[r2SCAN meta-GGA] Zr5Te4 (space group I4/m), +1.6% biaxial strain in the (001) plane: lattice constant a = 11.03 Å, lattice parameter c = 3.831 Å, mass density = 6.882 g/cc, mean nearest-neighbour (NN) spacing = 2.957 Å, distance from tellurium to the closest atom in its first coordination shell = 2.937 Å, largest Te–ligand distance in the first coordination shell = 3.123 Å [lab value: unstrained Zr5Te4 (I4/m): a = 10.766, c = 3.842 Å (293 K, diffraction)]
[HSE06 hybrid DFT] tetragonal CMn2Si2Zr2 (space group I4/mmm, #139): net magnetic moment μ = 1.1 μB per atom
[GW (G0W0@HSE06)] rhombohedral As2CdCs4 (space group R-3m, #166): computed band gap E_g = 1.6 eV
[DFT (PBEsol)] Ca2Pt2Hg (space group Immm): lowest optical-branch frequency at the BZ center (negative for an imaginary mode) = 52.98 1/cm
[r2SCAN meta-GGA] cubic quadruple perovskite Mn7O12Sr: lattice constant a = 7.402 Å, mass density = 5.438 g/cc, mean nearest-neighbour (NN) spacing = 1.976 Å, distance from strontium to the closest atom in its first coordination shell = 2.664 Å, largest Sr–ligand distance in the first coordination shell = 2.664 Å
[HISS] tetragonal BFe3 (space group I-42m, #121): computed band gap E_g = 0.0 eV
[MACE-MPA-0 (machine-learned potential)] rhombohedral BaCu2Ni (space group R3m, #160): C44 = 7.92 GPa, VRH Poisson's ratio = 0.317
[DFT (PBEsol)] D019 Fe3Ga (space group P63/mmc, #194), moments aligned in the same direction: volume per atom = 12 A^3/atom [lab value: Fe3Ga (Pm-3m): volume 12.67 Å³/atom (diffraction)]
[DFT (PBEsol)] ScHfIn4 (space group F-43m): lowest optical-branch frequency at the BZ center (negative for an imaginary mode) = -52.43 1/cm, optical reflectivity at a wavelength of 589 nm = 65.06 %, imaginary refractive index (589 nm) = 4.515, refractive index at 193 nm = 0.585, imaginary refractive index (193 nm) = 2.400
[rVV10] Pb2GeCl6 (space group R-3m): conduction-band effective mass = 0.72 mₑ
[DFT-LDA] monoclinic C4HClN2S2 (space group P21/c, #14), P = 0.5 GPa: volume per atom = 14 A^3/atom [lab value: C4HClN2S2 (P21/c) at ambient pressure: volume 16.40 Å³/atom (100 K, diffraction)]
[OFR2] hexagonal Au2Ta (space group P6/mmm, #191): E_f = -0.1 eV/atom
[LDA+U] cubic Br6CsKMo (space group F-43m, #216), at the lattice parameters of CsKUBr6: net magnetic moment μ = 0.2 μB per atom
[PBE0-1/3] orthorhombic GaInPSb (space group P2221, #17): volume per atom = 27 A^3/atom
[EV93] tetragonal AlLu4Mg3 (space group P4/mmm, #123): mean density of states in a window of roughly ±0.2 eV centred on E_F = 0.749 states/eV per atom
[vdW-DF-cx] tetragonal Cu5Ni3 (space group P4mm, #99), uniaxially strained by +2% along [110]: mean density of states in a window of roughly ±0.2 eV centred on E_F = 0.950 states/eV per atom